kagome-staircase Mn3V2O8; r2SCAN+U (remark: the magnetic order is undecided); largest site-resolved magnetic moment 4.16 Bohr magnetons; μ_0M 0.38 T; energy advantage of parallel spin alignment over the best alternative arrangement -18 meV per magnetic atom; vs experiment: ordered moment = 4 μB (for Mn, 3.04 K, neutron powder diffraction)
CaFeOSe in No. 36; r2SCAN; largest site-resolved magnetic moment 3.03 Bohr magnetons; μ_0M 0.00 T; energy advantage of parallel spin alignment over the best alternative arrangement -122 meV per magnetic atom; vs experiment: ordered moment = 3.52 μB (for Fe, 5 K, powder neutron diffraction)
KMo2(P2O7)2 in No. 2; r2SCAN+U; largest site-resolved magnetic moment 1.77 Bohr magnetons; μ_0M 0.00 T; energy advantage of parallel spin alignment over the best alternative arrangement -1 meV per magnetic atom
Cu6FeO8 in Fm-3m; r2SCAN+U (remark: the magnetic order is undecided); largest site-resolved magnetic moment 4.08 Bohr magnetons; μ_0M 0.25 T; absolute value of the spin polarization at E_F 68 %; energy advantage of parallel spin alignment over the best alternative arrangement -37 meV per magnetic atom
Sc3Fe8Al in No. 160; r2SCAN (remark: the magnetic order is undecided); largest site-resolved magnetic moment 2.59 Bohr magnetons; μ_0M 0.00 T; absolute value of the spin polarization at E_F 0.00 %; energy advantage of parallel spin alignment over the best alternative arrangement -1 meV per magnetic atom
Ni2In-type MnNiGe; r2SCAN; largest site-resolved magnetic moment 3.76 Bohr magnetons; μ_0M 0.00 T; absolute value of the spin polarization at E_F 0.00 %; energy advantage of parallel spin alignment over the best alternative arrangement -17 meV per magnetic atom
AgCoF6 in P-1; r2SCAN+U; largest site-resolved magnetic moment 0.90 Bohr magnetons; μ_0M 0.24 T
CoScCl in P-3m1; r2SCAN+rVV10 (remark: the magnetic order is undecided); largest site-resolved magnetic moment 1.53 Bohr magnetons; μ_0M 0.22 T; absolute value of the spin polarization at E_F 39 %; energy advantage of parallel spin alignment over the best alternative arrangement 0.0 meV per magnetic atom
MnBO3 in No. 15; r2SCAN+U; largest site-resolved magnetic moment 3.41 Bohr magnetons; μ_0M 1.02 T; energy advantage of parallel spin alignment over the best alternative arrangement 8 meV per magnetic atom
Cu3ZnV4O14 in No. 1; r2SCAN+U (remark: the magnetic order is undecided); largest site-resolved magnetic moment 0.72 Bohr magnetons; μ_0M 0.04 T; energy advantage of parallel spin alignment over the best alternative arrangement -5 meV per magnetic atom
MnTaO4 in No. 2; r2SCAN+U; largest site-resolved magnetic moment 3.33 Bohr magnetons; μ_0M 0.00 T; energy advantage of parallel spin alignment over the best alternative arrangement -15 meV per magnetic atom
ScFeCo2 in No. 166; revTPSS; largest site-resolved magnetic moment 2.46 Bohr magnetons; μ_0M 1.00 T; absolute value of the spin polarization at E_F 41 %; energy advantage of parallel spin alignment over the best alternative arrangement 88 meV per magnetic atom
Cu9(PO4)8 in No. 2; r2SCAN+U (remark: the magnetic order is undecided); largest site-resolved magnetic moment 0.74 Bohr magnetons; μ_0M 0.06 T; energy advantage of parallel spin alignment over the best alternative arrangement 0.0 meV per magnetic atom
MnPdGe in No. 189; r2SCAN; largest site-resolved magnetic moment 3.92 Bohr magnetons; μ_0M 0.92 T; absolute value of the spin polarization at E_F 0.00 %; energy advantage of parallel spin alignment over the best alternative arrangement 9 meV per magnetic atom; vs experiment: saturation moment per atom = 1.167 μB (powder, 6 K, saturation magnetization)
Ti2VIn in No. 225; r2SCAN; largest site-resolved magnetic moment 2.14 Bohr magnetons; μ_0M 0.31 T; absolute value of the spin polarization at E_F 19 %; energy advantage of parallel spin alignment over the best alternative arrangement 148 meV per magnetic atom
Fe9O10 in No. 2; r2SCAN+U+rVV10; largest site-resolved magnetic moment 3.94 Bohr magnetons; μ_0M 0.00 T; energy advantage of parallel spin alignment over the best alternative arrangement -51 meV per magnetic atom; vs experiment: Fe0.9O (alloy, Fm-3m): saturation magnetisation = 0.276 T (low temperature, anomalous ferromagnetic-like off-stoichiometric sputtered film, antiferromagnetic in bulk, SQUID magnetometry)
AgFeF5 in No. 15; r2SCAN; largest site-resolved magnetic moment 3.87 Bohr magnetons; μ_0M 0.00 T; energy advantage of parallel spin alignment over the best alternative arrangement -184 meV per magnetic atom
In3CrO6 in No. 148; r2SCAN (remark: the magnetic order is undecided); largest site-resolved magnetic moment 2.45 Bohr magnetons; μ_0M 0.00 T; energy advantage of parallel spin alignment over the best alternative arrangement -2 meV per magnetic atom
CeCrN2 in Pnma; PBEsol; largest site-resolved magnetic moment 1.50 Bohr magnetons; μ_0M 0.00 T; absolute value of the spin polarization at E_F 0.00 %; energy advantage of parallel spin alignment over the best alternative arrangement -55 meV per magnetic atom
HfVGe in No. 139; r2SCAN; largest site-resolved magnetic moment 1.13 Bohr magnetons; μ_0M 0.00 T; absolute value of the spin polarization at E_F 0.00 %; energy advantage of parallel spin alignment over the best alternative arrangement -32 meV per magnetic atom
Fe(OH)2 in P-3m1; HSE06+D3; largest site-resolved magnetic moment 3.52 Bohr magnetons; μ_0M 0.00 T; energy advantage of parallel spin alignment over the best alternative arrangement -0.7 meV per magnetic atom; vs experiment: ordered moment = 3.5 μB (for Fe, 10 K, neutron powder diffraction)
FeCoAl in No. 156; r2SCAN; largest site-resolved magnetic moment 2.81 Bohr magnetons; μ_0M 1.10 T; absolute value of the spin polarization at E_F 38 %; energy advantage of parallel spin alignment over the best alternative arrangement 11 meV per magnetic atom
Ag3NiF6 in No. 14; r2SCAN+U; largest site-resolved magnetic moment 1.68 Bohr magnetons; μ_0M 0.09 T; energy advantage of parallel spin alignment over the best alternative arrangement 2 meV per magnetic atom
BaCu3O4 in No. 65; r2SCAN (remark: the magnetic order is undecided); largest site-resolved magnetic moment 0.56 Bohr magnetons; μ_0M 0.10 T
Sc3Fe7B2 in No. 166; r2SCAN; largest site-resolved magnetic moment 2.62 Bohr magnetons; μ_0M 0.97 T; absolute value of the spin polarization at E_F 4 %; energy advantage of parallel spin alignment over the best alternative arrangement 20 meV per magnetic atom
BiV5O10 in P1; r2SCAN+U; largest site-resolved magnetic moment 1.40 Bohr magnetons; μ_0M 0.447 T; energy advantage of parallel spin alignment over the best alternative arrangement 4 meV per magnetic atom
Li4Ni3Co(PO4)4 in No. 6; r2SCAN+U; largest site-resolved magnetic moment 2.62 Bohr magnetons; μ_0M 0.04 T; energy advantage of parallel spin alignment over the best alternative arrangement -8 meV per magnetic atom
MnFe2Ga3 in No. 65; r2SCAN; largest site-resolved magnetic moment 3.28 Bohr magnetons; μ_0M 0.00 T; absolute value of the spin polarization at E_F 0.00 %; energy advantage of parallel spin alignment over the best alternative arrangement -103 meV per magnetic atom
SrCeH4 in P4/mmm; PBEsol; largest site-resolved magnetic moment 0.76 Bohr magnetons; μ_0M 0.00 T; absolute value of the spin polarization at E_F 0.00 %; energy advantage of parallel spin alignment over the best alternative arrangement -9 meV per magnetic atom
Gd3Os in Pnma; r2SCAN (remark: the magnetic order is undecided); largest site-resolved magnetic moment 7.16 Bohr magnetons; μ_0M 0.00 T; absolute value of the spin polarization at E_F 0.00 %; energy advantage of parallel spin alignment over the best alternative arrangement -9 meV per magnetic atom
Fe3Rh4Ge in P4/mmm; r2SCAN (remark: the magnetic order is undecided); largest site-resolved magnetic moment 3.47 Bohr magnetons; μ_0M 0.43 T; absolute value of the spin polarization at E_F 37 %; energy advantage of parallel spin alignment over the best alternative arrangement -1 meV per magnetic atom
BaW2O6 in No. 63; HSE06; largest site-resolved magnetic moment 0.22 Bohr magnetons; μ_0M 0.09 T